Computed values

Nb3Sn [Pm-3m], at 6 GPa; DFT-r2SCAN; atomic volume: 18.1 A^3/atom; vs observed: Nb3Sn (Pm-3n) at ambient pressure: volume 18.64 Å³/atom (diffraction)
ZrHfO4 [P21/c], -2.25% uniaxial strain along [001]; DFT-PBEsol; atomic volume: 12.5 A^3/atom
orthorhombic tridymite (SiO₂) [#20]; MACE-MPA-0 (machine-learned potential); atomic volume: 15.8 A^3/atom; vs observed: volume 15.08 Å³/atom (diffraction)
HfZrTiN₃ [#156], -0.75% biaxial strain in the (0001) plane; PET-OMat-S (machine-learned potential); atomic volume: 11.1 A^3/atom